revPBE0 gives MnPdPtO6 [P312] a net moment of 0.3 μB per atom. SevenNet-0 (machine-learned potential) gives Mn3B4 [Immm] (+2% biaxial strain in the (010) plane) a volume of 8 Å³ per atom. Experimentally, unstrained Mn3B4 (Immm) has a volume of 8.24 Å³/atom (diffraction). PBEsol gives FeMoSe4 [P2/c] a bulk modulus of 117 GPa. r2SCAN gives D1a WNi4 a density of states within about 0.2 eV of the Fermi level of 0.873 states/eV per atom, a shear modulus (Hill average) of 106.0 GPa, a Young's modulus (Hill average) of 280.3 GPa, an elastic constant C11 of 368.2 GPa, an elastic constant C12 of 193.1 GPa and an elastic constant C13 of 222.5 GPa. In experiments on WNi4 (alloy, Fm-3m), the Young's modulus is 253 GPa (film, nanoindentation). r2SCAN predicts that Cr2Pd3Pt5 [Pm] (ferromagnetic) has an energy of formation of -0.2 eV per atom. PET-OMat-S (machine-learned potential) gives BaSrZr2As4O16 [C2/m] (sheared by +2.4% between the [010] and [001] axes) an energy relative to the unstrained cell of 0.896 meV/atom and a shear stress of 0.715 GPa. PET-MAD-S 1.6 (machine-learned potential) gives MgIn2SnN4 [Pmm2] an energy of formation of -0.2 eV per atom. r2SCAN+D3(BJ)-ATM predicts that rutile MgF2 [P42/mnm] (+3% biaxial strain in the (110) plane) has a mean electronic relative permittivity of 1.944 and a long-wavelength refractive index (mean over directions) of 1.394. Measurements on unstrained MgF2 (P42/mnm) find a refractive index of 1.35 (at 4300 nm, Irtran-1). Measurements on unstrained MgF2 (rutile, P42/mnm) find an electronic permittivity of 1.9. r2SCAN+D3(BJ) gives Hf2STe3 [C2/m] (remark: doubtful: the result may have an error that comes from the set-up or the analysis) a longest distance from Hf to its first shell of neighbours of 2.914 Å. PBEsol gives Ba2Li4Sn2SeS5Te2 [Cm] a hole mass (harmonic mean over directions) of 0.795 m_e. PET-OMat-S (machine-learned potential) predicts that CoNi3Al4 [P4/mmm] has a lowest optical phonon at the zone centre (negative if imaginary) of 133.8 cm⁻¹. r2SCAN+D3(BJ) predicts that eriochalcite (H4CuO2Cl2) has a lattice constant a of 7.927 Å, a lattice constant b of 3.703 Å, a lattice constant c of 7.226 Å, a density of 2.669 g/cm³, a mean distance to the nearest neighbour of 1.339 Å and a shortest distance from Cl to its first shell of neighbours of 2.125 Å. In the lab, it shows a = 8.089, b = 3.746, c = 7.414 Å (diffraction, on the paper's own axes) and a density of 2540 kg/m³, or 2.54 g/cm³ (298 K).